SiO2 (P3121): calculated and measured properties

### Shear modulus
| source | value | notes |
|---|---|---|
| expt. | 44.3 GPa | 295 K, Voigt-Reuss-Hill average of measured elastic constants |
| expt. | 45 GPa | quartz |
| r2SCAN+rVV10 | 45 GPa | calculated |